compound & symmetry & functional & V/N [Å^3/atom] & observed \\
\hline
spinel Ga$_2$ZnO$_4$ & Fd$\bar{3}$m & r2SCAN+U+rVV10 & 10 & - \\
trigonal Bi$_4$GeSe$_7$ & P$\bar{3}$m1 & r2SCAN+rVV10 & 28 & - \\
tetragonal NiLaAsH & P4/nmm & DFT (r2SCAN) & 16 & - \\
tetragonal NbZrN$_2$ & P4/mmm & r2SCAN+rVV10 & 11 & - \\
metacinnabar (HgS) & - & HSEsol & 25 & volume 25.05 Å³/atom (diffraction) \\
tetragonal SnCe$_2$O$_2$ & I4/mmm & DFT (r2SCAN) & 22 & - \\
rhombohedral GaCdSbTe & R3m & DFT (r2SCAN) & 32 & - \\
tetragonal Ga$_2$SiS & P$\bar{4}$m2 & r2SCAN+rVV10 & 21 & - \\
orthorhombic CuAgSe$_4$ & P2$_1$2$_1$2$_1$ & rev-vdW-DF2 & 23 & - \\
Ta2NbIr & Fm-3m & DFT (r2SCAN) & 17 & - \\
Nb2AuAl3 & P63/mmc & DFT (r2SCAN) & 16 & - \\
BaAg2MnV2O8 & P-3 & r2SCAN+U & 14 & volume 13.95 Å³/atom (diffraction) \\
orthorhombic RhScSb & Pnma & DFT (r2SCAN) & 19 & - \\
TiLuO$_3$ perovskite & - & r2SCAN+U & 11 & - \\
Mg4RhAg3 & P4/mmm & r2SCAN+rVV10 & 17 & - \\
tetragonal InAuI$_4$ & I$\bar{4}$ & r2SCAN+rVV10 & 39 & - \\
tetragonal AlMg$_2$AgS$_4$ & I$\bar{4}$2m & DFT (r2SCAN) & 22 & - \\
orthorhombic Pt$_2$ScSi & Cmcm & r2SCAN+rVV10 & 16 & - \\
monoclinic Zn$_2$Ca$_6$O & P2$_1$/c & DFT (r2SCAN) & 27 & - \\
monoclinic SnAu$_2$HgTe$_3$S & Cm & r2SCAN+rVV10 & 30 & - \\
monoclinic Ba$_7$B$_4$S$_{13}$ & C2/c & r2SCAN+rVV10 & 26 & volume 25.84 Å³/atom (diffraction) \\
Pt3In2Bi & Cmcm & r2SCAN+rVV10 & 21 & - \\
monoclinic Mg$_4$Cu$_8$Ge$_4$NTe$_{15}$ & Cm & HSEsol & 26 & - \\
orthorhombic Cd$_4$TeS$_3$ & Pmn2$_1$ & r2SCAN+rVV10 & 27 & - \\